DFT results

P2S3 (P-1) was studied in HSE06+D3(BJ), where its calculated bandgap equals 2.70 eV.
Zr4ZnC2Sb (P-6m2) was studied in HSE, where its calculated bandgap equals 0.00 eV.
RhNiAl2 (Pmma) was studied in optB86b-vdW, where its calculated bandgap equals 0.00 eV.
KAuSe (Pnma) was studied in WC, where its calculated bandgap equals 1.91 eV.
Within r²SCAN, GaAl2P3 (Imm2) ((001) biaxial strain, ε = +1%) is found to have a calculated bandgap of 1.80 eV.
Ti4NbCo (P4/mmm) (+6.75% shear strain between [001] and [100]) was studied in HSEsol, where its calculated bandgap equals 0.00 eV.
Within HSE, HfSnO4 (Cmmm) (-4.5% (001) biaxial strain, out-of-plane dimension fixed) is found to have a calculated bandgap of 4.84 eV.
Measurements on SiC (F-43m) find a band gap of 2.3 eV. Within B1WC, 3C-SiC (F-43m) is found to have a calculated bandgap of 2.28 eV.
La2InGe (P4/mmm) was studied in v2-sregTM, where its calculated bandgap equals 0.00 eV.
Within optPBE-vdW, RbK3O2 (P-4m2) is found to have a calculated bandgap of 1.52 eV.
As measured, unstrained Cu (Fm-3m) has a band gap of 0 eV (a metal, no gap). Within HSE12, fcc Cu (+1.5% (110) biaxial strain, out-of-plane dimension fixed) is found to have a calculated bandgap of 0.00 eV.
Within HSE, Mg4STe3 (R3m) is found to have a calculated bandgap of 2.66 eV.